Computed values

GeSe2Sn (Cmc2_1, no. 36) was studied in rev-vdW-DF2, where its V/N equals 25.7 Å3/atom. thortveitite-type In2O7Si2 (+2% (001) biaxial strain) was studied in PBEsol, where its V/N equals 12.3 Å3/atom. Experimentally, unstrained In2O7Si2 (C2/m) has a volume of 11.89 Å³/atom (300 K, diffraction). Al2N5Sc2Y (R3m, no. 160) was studied in LAK (remark: doubtful: it includes the strain energy of another functional's geometry), where its formation energy per atom equals -1.57 eV/atom. Ag3Pt (Pm-3m, no. 221) was studied in LAK, where its bulk modulus K equals 96 GPa. Within PBEsol, AlLa3 (Pm-3m, no. 221) is found to have a bulk modulus K of 44 GPa. Within PBEsol, Co6TaV (P-6m2, no. 187) is found to have a V/N of 11.0 Å3/atom. NbSiO4 (Cmmm) was studied in r²SCAN+D3(BJ)-ATM, where its electronic DOS in a window of about ±0.2 eV centered on the Fermi energy equals 0.188 states/eV per atom, its polycrystalline shear modulus in the Voigt-Reuss-Hill approximation equals 171.3 GPa and its isotropic Young's modulus in the Voigt–Reuss–Hill (VRH) scheme equals 430.4 GPa. In4SSeTe2 (P3m1, no. 156) (-3% (0001) biaxial strain) was studied in PBE+D3(BJ), where its electron band mass equals 0.09 m_0. Within PBEsol, ε-Cu3Sn (Pmmn, no. 59) (+1.2% (001) biaxial strain) is found to have a longest Sn–neighbour distance in the first coordination sphere of 2.760 Å and a relative change in the (001) interplanar spacing of -1.569 %. CuPt-ordered As2GaIn (R3m, no. 160) (-1% (0001) biaxial strain) was studied in PBEsol (remark: without LO-TO splitting), where its highest-frequency Γ mode without LO–TO splitting equals 248 1/cm. S4SnV (P-3m1, no. 164) (uniaxial ε_[1-100] = +1%, ε⊥ = 0) was studied in PBE+D3(BJ), where its electronic DOS in a window of about ±0.2 eV centered on the Fermi energy equals 0.327 states/eV per atom, its DOS spin polarization near EF equals 90.21 %, its highest spin magnetic moment among all atomic sites equals 1.101 Bohr magnetons, its E_strain equals 0.731 meV atom⁻¹ and its applied uniaxial stress (σ > 0 for tension) equals 1.294 GPa. AlB2GaO6 (R-3, no. 148) (pressure: 15 GPa) was studied in PBE, where its directionally averaged hole effective mass (harmonic mean) equals 1.374 m_0.